Simulation summary

orthorhombic MgLaSn in Fmmm was studied in DFT (PBEsol) (remark: doubtful: it relaxed to a cell whose proportions differ from the given one's by over 8%), where its elastic constant C33 equals 112.0 GPa, its elastic constant C44 equals 25.40 GPa, its Poisson's ratio (Hill average) equals 0.240, its longitudinal speed of sound in a polycrystal equals 4.234 km/s, its transverse speed of sound in a polycrystal equals 2.476 km/s and its elastic Debye temperature equals 269.4 K.

Within DFT (r2SCAN), orthorhombic YNbN$_{2}$ in Pnma is found to have a density of states within about 0.4 eV of the Fermi level of 0.257 states/eV per atom.

Within HISS+SOC, a 2D form of tetragonal In$_{2}$PbF$_{4}$ in I4/mmm (layer count 4) is found to have an electron affinity of 3.51 eV.

Nb2PtSi2 in P4/mbm was studied in optB86b-vdW, where its density of states within about 0.4 eV of the Fermi level equals 0.563 states/eV per atom.

Within GFN1-xTB (tight binding), Bi2Te2Se in Cm is found to have a bulk modulus of 52 GPa. In experiments on Bi2Te2Se (alloy, R-3m), the bulk modulus is 38.3 GPa (synchrotron powder diffraction).

Within DFT (PBEsol), a S substitutional on Cl (14-fold site) in trigonal YH$_{6}$Cu$_{3}$O$_{6}$Cl$_{3}$ in P$\bar{3}$m1 (1 in every 6 substituted) (remark: not the ground state) is found to have a net spin moment of the cell of 5 μB and a largest spin moment on one atom of 0.560 μB.

Within r²SCAN+rVV10, monoclinic CoCu$_{2}$Al(010) surface in C2/m (thickness t = 6.7 Å) is found to have a work function of 4.29 eV.

Within r²SCAN+rVV10, monoclinic Y$_{6}$S$_{3}$Te$_{5}$Se in Cm (remark: doubtful: it includes the strain energy of another functional's geometry) is found to have an energy of mixing from Y2SSe2 and Y2STe2 in the R3m structure of 13.69 meV/atom.